Computed values

Formula  Space group  Case  Method  Remark  Result  experiment
BaHfN$_{2}$  P4/nmm  Ge atom occupying a N lattice site (6-fold site), 1 in 16  r2SCAN+D3(BJ)  -  calculated largest energy gap near the Fermi level 0.419 eV; calculated occupied-unoccupied gap 0.000 eV  undoped BaHfN2 (P4/nmm): band gap 2.17 eV (polycrystal, optical absorption edge)
Ge2Bi2S5  P-3m1  sheet, 2 layers  r2SCAN+rVV10  -  cleaving energy 0.29 J m-2  -
MgCdZn$_{2}$Te$_{4}$  I$\bar{4}$  vanadium atom occupying a Zn lattice site (site 1 of 2), 1 in 8  HSE06  -  calculated occupied-unoccupied gap 1.435 eV; total magnetic moment per cell 3 μ_B; largest local spin magnetic moment μ$_{spin}$ 2.615 μ_B  -
In2Ga4P5As  P3m1  Cd substituting for Ga (site 2 of 4), 1 in 16  PBEsol  doubtful  total magnetic moment per cell 0.263 μ_B; largest local spin magnetic moment μ$_{spin}$ 0.021 μ_B  -
NbPd$_{6}$Cu  P4/mmm  neutral missing Nb atom, 32-atom cell  r2SCAN+rVV10  -  DOS near E$_{F}$ (about ±0.4 eV) 0.883 states/eV per atom  -
MgScAu$_{2}$(110) surface  Fm$\bar{3}$m  14.0 Å film  LDA  doubtful: it includes the strain energy of another functional's geometry  E$_{surf}$ 1.28 J m-2  -
CaNiSiGe$_{2}$  I4mm  -  r2SCAN  -  E$_{f}$ -0.44 eV per atom  -
FeAl$_{6}$  Cmcm  Si atom occupying an Al lattice site (site 1 of 3), 1 in 24  r2SCAN  -  substitution energy 0.45 eV  -
Pd$_{3}$AgCu$_{2}$  P4/mmm  neutral interstitial H, 24-atom cell  r2SCAN+SOC  -  DOS near E$_{F}$ (about ±0.4 eV) 0.737 states/eV per atom  -
Rb$_{2}$BaSn$_{2}$Se$_{4}$  C2/m  -  SevenNet-l3i5 (machine-learned potential)  without LO-TO splitting  top zone-centre optical mode 173 cm^-1  -
K2PbSeTe  P21/m  (010) surface, 9.0 Å film  PBEsol  -  calculated minimum vertical band gap 1.827 eV  -
MnRhAs  P63mc  (11-20) surface, 8.1 Å film  HSE06  -  magnetic moment per atom 1.39 μB per atom  -
Pd$_{2}$InS$_{3}$  P$\bar{3}$m1  P atom occupying a S lattice site, 1 in 18  SCAN+rVV10  -  DOS near E$_{F}$ (about ±0.4 eV) 0.350 states/eV per atom  -
Hf$_{2}$RuZn  P4/mmm  -  PBEsol  -  DOS near E$_{F}$ (about ±0.2 eV) 0.408 states/eV per atom; G$_{Hill}$ 70.99 GPa; VRH Young's modulus 185.5 GPa; elastic stiffness c11 265.3 GPa; elastic stiffness c12 113.5 GPa; elastic stiffness c13 123.4 GPa  -
TiCoNiAl  F$\bar{4}$3m  Pt atom occupying a Co lattice site, 1 in 8  PET-OMat-S (machine-learned potential)  -  substitution energy -0.77 eV  -
Ti$_{4}$FeZn  P4/mmm  -  MACE-MPA-0 (machine-learned potential)  -  elastic stiffness c44 92.66 GPa; Poisson's ratio ν$_{H}$ in the Hill approximation 0.303; isotropic aggregate V$_{P}$ 6.231 km s⁻¹; aggregate shear-wave velocity V$_{S}$ 3.312 km s⁻¹; Debye temperature from elastic constants 442.4 K  -